DFT results

We ran HSE06 on ordered W0.5Mo0.5S1.25Te0.75 in P3m1 and found that its calculated largest eigenvalue gap in the neighborhood of the Fermi level is 0.463 eV and its calculated HOMO-LUMO gap is 0.463 eV.
We ran HSE06 on B20 RuGe in P213 and found that its calculated largest eigenvalue gap in the neighborhood of the Fermi level is 0.629 eV and its calculated HOMO-LUMO gap is 0.629 eV. Experimentally, it has a band gap of 0.15 eV (B20 cubic, ceramic, electrical resistivity).
We ran HSE06 on AuCl2Cs4H in P2/m and found that its calculated largest eigenvalue gap in the neighborhood of the Fermi level is 3.264 eV and its calculated HOMO-LUMO gap is 3.264 eV.
We ran PBEsol on neutral Al on the Ga site in ordered Ga0.5Al0.5N in P4/nmm (32-atom simulation cell) and found that its calculated largest eigenvalue gap in the neighborhood of the Fermi level is 2.027 eV and its calculated HOMO-LUMO gap is 2.027 eV.